Computed values

crystal	symmetry	case	functional	result	experiment
CdAs2	I4122	-0.75% uniaxial strain along [110]	TM	average volume per atom 24.4 Å^3/atom	-
CoRh₂Pt	I-4m2	-	hybrid DFT (HSE06)	total magnetic moment per atom 0.96 μ_B/atom	-
HgHfPd	P4/nmm	-	optB88-vdW	density of states within about 0.2 eV of the Fermi energy 0.499 states/eV per atom	-
paraelectric barium monoaluminate	-	-1.5% strain applied along the [0001] axis	DFT (r2SCAN)	average volume per atom 14.8 Å^3/atom	unstrained BaAl2O4 (P6322): volume 14.82 Å³/atom (diffraction)
ordered MgS₀.₅Se₀.₅	R-3m	2.5 GPa	hybrid DFT (HSE06)	calculated direct gap E_g,dir 3.807 eV	-
Ga3PAs2	I-4m2	-	r2SCANh	average volume per atom 21.7 Å^3/atom	-
Ni₂CuMg₃	P-3m1	-	hybrid DFT (HSE06)	average volume per atom 14.4 Å^3/atom	-
ordered Mg₀.₂Cd₀.₆Zn₀.₂Te	R3m	-	DFT (LDA)	electron band mass 0.07 m_0	-